First-principles data

As measured, Cl3 Cs1 Sn1 (Pm-3m) has an optical gap of 2.83 eV (at room temperature, by diffuse reflectance, on a powder). r2SCAN gives Cl3 Cs1 Sn1 (space group I4/mcm) a calculated direct band gap of 1.151 eV. HSE06 predicts that La1 Ni1 Y2 (space group P4mm) has a calculated bandgap energy of 0.0 eV. SCAN predicts that Cu1 O3 Sr2 (space group Immm) has a mean density of states in a window of roughly ±0.2 eV centred on E_F of 0.116 states/eV per atom. MACE-MPA-0 (machine-learned potential) gives Ga1 In1 O4 Zn1 (space group R3m) (pressure: 16 GPa) a volume per atom of 11 Å3/atom. r2SCAN gives Cl6 Fr2 K1 Tl3 (space group Amm2) a volume per atom of 38 Å3/atom. PET-MAD-S 1.6 (machine-learned potential) gives Mg3 S3 Te1 Zn1 (space group R3m) a volume per atom of 24 Å3/atom. PBEsol predicts that SrCdOTe (space group Cmc21) has a volume per atom of 26 Å3/atom. Experiment gives unstrained Ca1 O6 V2 (C2/m) a static permittivity of 10.2 (powder, microwave dielectric measurement). r2SCAN gives Ca1 O6 V2 (space group C2/m) (-1% [001] uniaxial strain) a static relative permittivity of 11. HSE06 gives Cs2SnCl5I (space group I4mm) (remark: without LO-TO splitting) a highest-frequency Γ mode without LO–TO splitting of 299 cm⁻¹. r2SCAN gives Al3 Ga1 O4 (space group P1) (+1.2% [001] uniaxial strain) a lattice parameter a of 4.989 angstrom, a unit cell dimension b of 4.993 angstrom, a c lattice constant of 5.718 angstrom, a mass density of 3.001 g/cm^3, a mean nearest-neighbour distance of 1.808 angstrom and a minimum first-shell distance around Ga of 1.938 angstrom. HSE06 predicts that Ag1 Nb4 Pd1 (space group Cmmm) has a calculated bandgap energy of 0.0 eV. r2SCAN predicts that Cd1 In1 P1 Se1 (space group R3m) has a volume per atom of 27 Å3/atom. PBEsol predicts that S8 Sc1 Y3 (space group P1) has an electron band mass of 0.42 m0. r2SCAN predicts that Al5NP3As (space group R3m) has an E_f of -0.7 eV per atom. HSE06 predicts that Ge1 La1 Zn1 (space group P-6m2) has a mean density of states in a window of roughly ±0.4 eV centred on E_F of 0.488 states/eV per atom and a maximum zone-centre phonon frequency ω_max of the modelled cell of 239.9 cm⁻¹. r2SCAN gives Au1 C1 N1 S1 (space group R3m) a softest optical mode frequency at q = 0 (negative if unstable) of -88.70 cm⁻¹, a mean electronic dielectric constant ε_∞ of 4.753 and an isotropically averaged refractive index n(λ → ∞) of 2.180. SOGGA predicts that Ba6Sr2MgCa3 (space group Imm2) has a formation energy referenced to the F-43m phases of Ba₂SrCa and Ba₂MgCa of 14.72 meV per atom. PBEsol predicts that Cs1 K1 P1 Rb1 (space group F-43m) has a volume per atom of 34 Å3/atom. When unstrained MgSiP2 (chalcopyrite, I-42d) is measured, the band gap is 2.03 eV. HSE06 predicts that chalcopyrite MgSiP₂ (space group I-42d) (+1% [100] uniaxial strain) has a calculated direct band gap of 1.968 eV. r2SCAN gives Ag1 F2 Rb1 (space group R-3m) a static relative permittivity of 4. HSE06 predicts that Ag1 Cd1 Y4 (space group P4/mmm) has a mean density of states in a window of roughly ±0.2 eV centred on E_F of 1.186 states/eV per atom. r2SCAN+D3(BJ) gives Pt1 S1 Se3 Zr1 (space group P3m1) an E_f of -1.1 eV per atom. PBEsol gives Mo3 Nb5 (space group Pmm2) a bulk modulus B of 217 GPa. PBEsol predicts that L12 TiPd₃ (+1.5% (111) biaxial strain) (remark: doubtful: the average over energy may be far from the value at the Fermi level itself, and can even change the other way) has a mean density of states in a window of roughly ±0.2 eV centred on E_F of 0.591 states/eV per atom.